Computed values

[rigid-ion Morse (force field)] ZrTiO4 (space group P21212): cell volume per atom = 12 A^3/atom
[PBEsol] NbTi3O8 (space group Pmm2): cell volume per atom = 17 A^3/atom
[PBE] GeSi4C5 (space group R3m): cell volume per atom = 11 A^3/atom
[PBEsol] rhombohedral KO3I (space group R3m): crystallographic density Dx = 4.172 g/cm3, mean nearest-neighbour (NN) spacing = 2.054 Å, a = 6.162 Å, lattice parameter c = 7.770 Å, avg. NN distance at the I site (3 neighbors) = 1.839 Å [measured: KO3I (triclinic, P1): density 3.89 g/cm³]
[HSE06] TiSi2O6 (space group C222): computed minimum direct energy gap = 5.941 eV
[PBE] MoPt2Si3 (space group Pmc2_1), uniaxial [001] strain of -2.25%: cell volume per atom = 15 A^3/atom [measured: unstrained MoPt2Si3 (Pmc21): volume 14.57 Å³/atom (293 K, diffraction)]
[rev-vdW-DF2] Mg2Cd3S4Se (space group Imm2) (remark: doubtful: it includes the strain energy of another functional's geometry): ΔEf = -0.9 eV/atom
[MACE-MPA-0 (machine-learned potential)] Zr2HfO6 (space group P-3m1), at 5 GPa: lowest zone-center optical phonon frequency (negative if imaginary) = 90.68 cm⁻¹
[r2SCAN] NbWSe4 (space group P-6m2), +2.4% biaxial strain parallel to (0001): density of states N(E) averaged over approximately EF ± 0.2 eV = 0.460 states/eV per atom
[rev-vdW-DF2] Sr2BiTaO6 (space group Pmm2) (remark: doubtful): harmonic average of the effective mass of holes over crystal directions = 1.159 mₑ
[PET-MAD-S 1.6+D3(BJ) (machine-learned potential)] α-magnesium chloride: cell volume per atom = 22 A^3/atom [measured: volume 21.88 Å³/atom (diffraction)]
[PBEsol] TaMn2 (space group P6_3/mmc): cell volume per atom = 13 A^3/atom [measured: volume 13.26 Å³/atom (diffraction)]
[PBEsol] PtCuAl3 (space group I4mm): density of states N(E) averaged over approximately EF ± 0.2 eV = 0.301 states/eV per atom
[SevenNet-0+D3(BJ) (machine-learned potential)] Lu4Ti3O12 (space group R-3), -1% biaxial strain parallel to (0001): cell volume per atom = 11 A^3/atom
[PBEsol] L12 TaIr3 (space group Pm-3m), +0.75% biaxial strain in the (001) plane: density of states N(E) averaged over approximately EF ± 0.2 eV = 0.367 states/eV per atom, average band velocity magnitude at EF = 6.068 10⁵ m/s, elastic strain energy = 2.976 meV/atom, half-trace of the in-plane stress tensor (compression negative) = 4.413 GPa
[SevenNet-l3i5 (machine-learned potential)] ScInSi2O7 (space group C2): polycrystalline shear modulus in the Voigt-Reuss-Hill approximation = 63.93 GPa, modulus of elasticity (Hill average) = 168.3 GPa
[PBEsol] AlTaS4 (space group Cmmm), +2% axial strain along [100] at fixed cross-section: mean nearest-neighbour (NN) spacing = 2.378 Å, d_min(S–first shell) = 2.344 Å, first-shell S bond distance (max.) = 2.536 Å
[r2SCAN] Si5C3 (space group P-43m): cell volume per atom = 13 A^3/atom
[HSE06@PBE] LiCl (space group P63mc), at 4 GPa: computed minimum direct energy gap = 7.606 eV [measured: LiCl (NaCl structure, Fm-3m) at ambient pressure: band gap 9.4 eV]
[PBE] InB2P3 (space group P3m1): ΔEf = -0.1 eV/atom
[PBE] SrCaAl2O6 (space group P4/mmm), +1.5% uniaxial strain along [001], other dimensions held: density of states N(E) averaged over approximately EF ± 0.2 eV = 0.647 states/eV per atom, elastic strain energy = 1.846 meV/atom, uniaxial tensile stress (negative in compression) = 3.793 GPa
[optB88-vdW] moncheite (platinum ditelluride): cell volume per atom = 26 A^3/atom [measured: volume 24.43 Å³/atom (diffraction)]
[PBEsol] Cu3Sn (space group P6_3/mmc) (remark: doubtful: the k-mesh, or the interpolation on it, may be too coarse; without LO-TO splitting): maximum zone-center phonon frequency (no LO-TO splitting) = 229 cm⁻¹
[PBEsol] alpha-sodium aluminate, +1.2% biaxial strain parallel to (0001): effective mass of electrons = 0.37 mₑ
[rVV10] In4AlP5 (space group Imm2), -1.6% biaxial strain parallel to (100): computed minimum direct energy gap = 0.818 eV [measured: Al0.2In0.8P (P63mc): band gap 1.8 eV (nanostructure, 300 K, broad cathodoluminescence peak assigned to the shell)]
[LDA] NaYAsBr (space group R3m), +1% biaxial strain parallel to (0001) (remark: without LO-TO splitting): maximum zone-center phonon frequency (no LO-TO splitting) = 206 cm⁻¹
[PBEsol] Sr2TiCrO6 (space group P4/mmm): density of states N(E) averaged over approximately EF ± 0.2 eV = 0.298 states/eV per atom, spin polarization near EF = 94.53 %, largest atomic spin magnetic moment = 1.770 Bohr magnetons
[r2SCAN+D3(BJ)-ATM] Ba2BiNbO6 (space group P4/mmm): density of states N(E) averaged over approximately EF ± 0.2 eV = 0.120 states/eV per atom
[PBEsol] Ti3C2Ge (space group P63/mmc), +1.6% biaxial strain in the (0001) plane: a = 3.116 Å, lattice parameter c = 17.55 Å, crystallographic density Dx = 5.405 g/cm3, mean nearest-neighbour (NN) spacing = 2.216 Å, d_min(Ge–first shell) = 2.735 Å, first-shell Ge bond distance (max.) = 3.116 Å [measured: unstrained Ti3C2Ge (P63/mmc): a = 3.07, c = 17.76 Å, density 5.55 g/cm³]
[PBE] In3PSb2 (space group I4/mmm): a = 4.214 Å, lattice parameter c = 17.97 Å, crystallographic density Dx = 6.442 g/cm3, mean nearest-neighbour (NN) spacing = 2.846 Å, d_min(P–first shell) = 2.698 Å, first-shell P bond distance (max.) = 2.980 Å
[r2SCAN] hafnium oxide (space group P4_2/nmc), uniaxial [100] strain of +1.6%: lattice parameter c = 5.197 Å, crystallographic density Dx = 10.45 g/cm3, mean nearest-neighbour (NN) spacing = 2.059 Å, d_min(O–first shell) = 2.051 Å, first-shell O bond distance (max.) = 2.075 Å, ⟨ε⊥⟩ = -0.531 % [measured: unstrained HfO2 (phase not stated): density 10.2 g/cm³]
[PBEsol] Mg4SSeTe2 (space group Cm): crystallographic density Dx = 3.370 g/cm3, mean nearest-neighbour (NN) spacing = 2.567 Å, a = 14.39 Å, cell length b = 4.313 Å, lattice parameter c = 7.472 Å, lattice angle β of the conventional cell = 100.0 °